Calculated properties

compound & symmetry & case & lab value & theory & remark & top zone-centre optical mode [cm⁻¹] \\
\hline
rhombohedral C₆HfSi₅ & R3, rhombohedral & - & - & GGA-PBEsol & without LO-TO splitting & 876 \\
Cd3ZnSe4 & Amm2 & - & - & r²SCAN & without LO-TO splitting & 195 \\
rhombohedral KNbO₃ & - & - & highest zone-centre phonon = 600 cm⁻¹ (A1(TO) frequency) & SevenNet-l3i5 (machine-learned potential) & without LO-TO splitting & 583 \\
hexagonal BiSbSc₂ & P6₃/mmc, hexagonal & at 1 GPa & - & HSE & without LO-TO splitting & 264 \\
cubic Al₃Ti & Pm-3m, cubic & at 12 GPa & - & GGA-PBEsol & without LO-TO splitting & 409 \\
trigonal Cd₃Hg₂S₈Zn₃ & P3m1, trigonal & - & - & HSE & without LO-TO splitting & 333 \\
D019 Ni₃Sn & - & -2.4% uniaxial strain along [1-100] & - & GGA-PBEsol & without LO-TO splitting & 281 \\
2H-AlAuO₂ & P6₃/mmc, hexagonal & - & - & GGA-PBEsol & without LO-TO splitting & 774 \\